When Hf2SSe2Te in Cm (+2.4% uniaxial strain along [001]) is calculated with PBE+D3(BJ), the lattice parameter a is 25.52 Å, the b is 3.716 Å, the c lattice constant is 6.607 Å, the crystallographic density Dx is 7.343 g cm⁻³, the average nearest-neighbor distance ⟨dNN⟩ is 2.660 Å and the distance from sulfur to the closest atom in its first coordination shell is 2.533 Å.
We ran PBE0@PBE on hexagonal trisodium antimonide in P63/mmc, No. 194 and found that its calculated energy band gap is 1.6 eV. Experiment gives it a band gap of 1.1 eV (α).
When fcc palladium is calculated with DFT (PBE), the elastic tensor component C44 is 63.23 GPa. Experiment gives it a C44 of 71.7 GPa (fcc, 298 K).
We ran DFT (PBE) on ditantalum pentoxide (Ta2O5) in Cmmm, No. 65 (remark: doubtful: it includes the strain energy of another functional's geometry) and found that its E − E(I4/mmm) is -110.9 meV per atom.
We ran DFT (PBE) on cuprite-type disilver oxide (remark: without LO-TO splitting) and found that its highest phonon wavenumber at q = 0 (without LO–TO splitting) is 515 1/cm. Experiment gives it a highest zone-centre phonon of 540 cm⁻¹ (powder, 300 K, far-infrared absorption).
We ran GFN1-xTB (tight binding) on Mo2NbS8W in P3m1, No. 156 and found that its V/N is 17 Å3/atom.
When a 2D form of ReSSe is calculated with DFT (PBE), the near-Fermi-level density of states (DOS, window half-width ≈ 0.2 eV) is 0.651 states/eV per atom.
When O6PbSrZr2 in P4/mmm, No. 123 is calculated with DFT (PBE) (remark: doubtful), the direction-averaged hole mass mh (harmonic mean) is 1.531 m0.